Calculated properties

| formula | space group | expt. | theory | remark | total magnetic moment per atom [μ_B/atom] |
|---|---|---|---|---|---|
| CaMn2Si2C | No. 123 | - | r²SCAN | - | 0.00 |
| Pb3H2S3Br2 | Cm | - | r²SCAN+rVV10 | - | 0.00 |
| copper thiochromite (CuCr2S4) | No. 10 | CuCr2S4 (Fd-3m): net moment 0.714 μB/atom | GGA-PBE | - | 0.00 |
| CePt3B | No. 99 | - | r²SCAN | - | 0.18 |
| monoclinic diarsenic triselenide | - | - | r²SCAN | - | 0.00 |
| AuSbF8 | No. 2 | - | r²SCAN+rVV10 | - | 0.00 |
| BaY2NiO5 | No. 71 | - | r²SCAN | - | 0.00 |
| rorisite (calcium chlorofluoride) | No. 129 | - | r²SCANh | - | 0.00 |
| CsNdMo2O8 | No. 49 | - | r²SCAN+rVV10 | 4f moments left out | 0.00 |
| Li2MnI4 | I-42m | - | r²SCAN+U | the magnetic order is undecided | 0.71 |
| Tl3SnF5 | No. 108 | - | GGA-PBE | - | 0.00 |
| Re3IrN | No. 186 | - | r²SCAN | - | 0.00 |